Computed values

crystal & symmetry & case & theory & result & experiment \\
\hline
FeV$_2$TeSe$_5$ & Cm & - & rVV10 & magnetic moment 0.2 μB per atom & - \\
C$_{10}$H$_8$I$_2$N$_2$Pt & C2/c & at 2 GPa & HSE06+D3 & average volume per atom 12 Å3/atom & C10H8I2N2Pt (C2/c) at ambient pressure: volume = 13.24 Å³/atom (295 K, diffraction) \\
Cd$_3$STe$_2$ & Imm2 & - & HSE06 & computed bandgap 1.5 eV & - \\
RhTeCl & C2/m & - & rev-vdW-DF2 & computed smallest direct gap 0.702 eV & band gap = 0.7 eV (295 K, transmission EELS excitation onset) \\
In$_5$BP$_3$Sb$_3$ & P3m1 & - & PBEsol & C$_{44}$ 22.20 GPa; Poisson's ratio (Hill) 0.293; H$_V$ (empirical estimate) 4.127 GPa; longitudinal wave velocity of the polycrystalline aggregate 4.186 km/s; polycrystalline transverse sound velocity 2.264 km/s; Debye temperature from elastic constants 250.5 K & - \\
Pt$_3$SiGe$_4$ & Pm & - & PET-OMat-S (machine-learned potential) & lowest optical-branch frequency at the BZ center (negative for an imaginary mode) 48.11 cm^-1 & - \\
C$_6$H$_8$As$_2$O$_4$S & P2$_1$/m & - & r2SCAN+D4 & enthalpy of formation -0.3 eV per atom & - \\
In$_3$Co$_3$V$_2$O$_{14}$ & Cm & - & PBE+U & cell length a 10.70 Å; b-axis lattice constant 17.29 Å; unit-cell parameter c 3.405 Å; lattice parameter β (conventional cell) 90.10 ° & - \\
GeSnC & Ima2 & at 9 GPa & LDA & computed bandgap 0.0 eV & - \\
Mo$_2$W$_5$ & R$\bar{3}$m & - & EAM (force field) & C$_{44}$ 149.2 GPa; Poisson's ratio (Hill) 0.285; longitudinal wave velocity of the polycrystalline aggregate 5.438 km/s; polycrystalline transverse sound velocity 2.982 km/s; Debye temperature from elastic constants 393.7 K & - \\
Hf$_3$Nb$_2$N$_5$ & C2/m & - & PET-OMAD-S (machine-learned potential) & average volume per atom 11 Å3/atom & - \\
chromium titanium aluminum carbide & P6$_3$/mmc & +3.38% shear strain between [11-20] and [0001] & PBEsol & magnetic moment 0.2 μB per atom & - \\